First-principles data

Cd2ZnS3 (P63mc) was studied in Stillinger-Weber (force field) (remark: without LO-TO splitting), where its highest-frequency Γ mode without LO–TO splitting equals 443 cm^-1.
NbFe2In (Fm-3m) (+1% (110) biaxial strain) was studied in MACE-MPA-0 (machine-learned potential), where its atomic volume equals 15.1 Å³/atom.
Within r2SCAN+D4, Sr2CaB2O6 (C2/m) is found to have a max. Γ phonon freq. (computed cell) of 1269 cm^-1.
MgLa (P4/nmm) was studied in MACE-MPA-0 (machine-learned potential), where its atomic volume equals 30.7 Å³/atom. In the lab, MgLa (Pm-3m) shows a volume of 31.17 Å³/atom (diffraction).